Computed values

formula & symmetry & case & method & remark & result & lab value \\
\hline
Co3 Fe1 Ga1 Ge1 Ti2(100) slab & P4/nmm, #129 & - & DFT-r2SCAN & - & surface energy 2.25 J/m2 & - \\
A-site-ordered perovskite YCu3V4O12(111) slab & - & - & DFT-r2SCAN & - & surface energy 1.13 J/m2 & - \\
CsZr2Nb14V9Cr12Si6Te2 & P-6m2 & - & DFT-r2SCAN & - & volume 16.4 Å³/atom & - \\
GeSi6C7 & P63 & - & evGW0 & - & calculated band gap 3.57 eV & - \\
Hf6O & R-3 & - & DFT-r2SCAN & - & bulk modulus 135 GPa & - \\
Ac9 Ba1 Ge2 S8 & P4/nmm, #129 & - & DFT-r2SCAN & - & density 7.09 g/cm³; energy above competing phases 2 meV/atom; cohesive energy 5.34 eV/atom; states at Fermi level 0.35 per eV per atom & - \\
Bi1 O2 Pd1 & P2_1/m, #11 & - & DFT-r2SCAN & - & shear modulus 27 GPa; Young's modulus 71 GPa & - \\
La2 O8 Pb1 Te1 & P-1, #2 & - & DFT-HSE06 & - & calculated least direct gap 2.91 eV & - \\
Cu1 Ru15 Ti16(110) slab & Fm-3m, #225 & - & DFT-r2SCAN & - & surface energy 2.68 J/m2 & - \\
MgPdO3 & R-3 & (0001) surface & r2SCAN+rVV10 & - & surface energy 1.18 J/m2 & - \\
Ca1 Cu4 Y4 Zn1(211) slab & P4/m, #83 & - & DFT-r2SCAN & - & work function 3.22 eV & - \\
Eu1 Hf1 Sc22 Se24 Te12 & Pmm2, #25 & - & r2SCAN+rVV10 & the magnetic order is undecided & largest atomic moment 6.67 μB; magnetisation 0.05 T; lead of parallel spins over the best other order 0.0 meV per magnetic atom & - \\
Ca4 S5 Sn1 & C2/m, #12 & - & DFT-r2SCAN & - & calculated band gap 2.16 eV & - \\
Be2Sn3Se3S3Br4 & P2/m & - & DD-r2SCANH with spin-orbit coupling & - & calculated band gap 2.31 eV & - \\
K2Si2O5 (potassium disilicate) & Ibam, #72 & - & r2SCAN, with faces that a learned potential relaxed and DFT didn't & - & formation energy of a 5 nm particle, from slabs that a learned potential relaxed and DFT didn't -2.604 eV per atom & - \\
Bi3 Fe1 O12 Sr2 & P-1, #2 & - & DFT-r2SCAN & - & volume 13.8 Å³/atom & - \\
Bi6 S1 Te2 & P-3m1, #164 & - & r2SCAN+D4 & - & net magnetic moment 0.00 μB/atom & - \\
Ba1 F6 Hg2 & I4/mmm, #139 & - & r2SCAN+U & - & formation energy -2.44 eV/atom & - \\
Cr1 In5 Ti1 & Cmmm, #65 & - & DFT-r2SCAN & - & volume 21.7 Å³/atom & - \\
K2 Li1 O4 V1 & Cmc2_1, #36 & - & DFT-r2SCAN & - & net magnetic moment 0.00 μB/atom & - \\
Ag5 Hg2 In5 O48 S12 & P2/m, #10 & - & DFT-HSE06 & - & volume 14.2 Å³/atom & - \\
Ag2 Li3 Mg3 Na4 Te8 & P1, #1 & - & DFT-r2SCAN & - & net magnetic moment 0.00 μB/atom & - \\
F4 H2 Sr1 & Fddd, #70 & - & DFT-r2SCAN & - & formation energy -2.81 eV/atom & - \\
TiPd5In4 & Cmmm & (131) surface & DFT-r2SCAN & - & work function 4.35 eV & - \\
TiTa6Fe6 & R-3m & - & DFT-r2SCAN & - & largest atomic moment 2.19 μB; magnetisation 0.00 T; size of the spin polarisation at Fermi level 0.00 %; lead of parallel spins over the best other order -21 meV per magnetic atom & - \\
Ta2O5 (tantalum pentoxide) & P6/mmm, #191 & (0001)-oriented surface & DFT-r2SCAN & - & surface energy 0.72 J/m2 & - \\
Ga1 Ir1 La2 O6 & P2_1/c, #14 & - & DFT-r2SCAN & - & formation energy -2.60 eV/atom & - \\
Mg1 Ni1 & Fd-3m, #227 & - & DFT-r2SCAN & - & bulk modulus 83 GPa & - \\
Bi2 O4 Sn1 & I4/mmm, #139 & - & optB86b-vdW & - & density 7.89 g/cm³; energy above competing phases 374 meV/atom; states at Fermi level 0.49 per eV per atom & - \\
Mg3B4 & R-3m & - & revTPSS & - & net magnetic moment 0.00 μB/atom & - \\
L12 LaPb3 & Pm-3m, #221 & - & DFT-r2SCAN & - & volume 30.3 Å³/atom & volume = 30.16 Å³/atom (diffraction) \\
Al2 Rh1 Zn1 & Cmme, #67 & - & DFT-r2SCAN & - & volume 13.9 Å³/atom & - \\